Te4AsP3I4 [P3m1] was studied in DFT (LDA), where its V/N equals 29 A^3/atom.

ZnHg4SSeTe3 [Cm] was studied in DFT (LDA), where its calculated band-gap energy equals 0.0 eV.

Within DFT-PBEsol, orthorhombic MnNiIrPt [No. 47] (fixed VNiIrPt cell) (remark: without LO-TO splitting) is found to have an ω_max(Γ) of 246 cm-1.

Within DFT-r2SCAN, HfPtSi [P-62m] is found to have a V/N of 16 A^3/atom. Experimentally, HfPtSi (Pnma) has a volume of 15.91 Å³/atom (diffraction).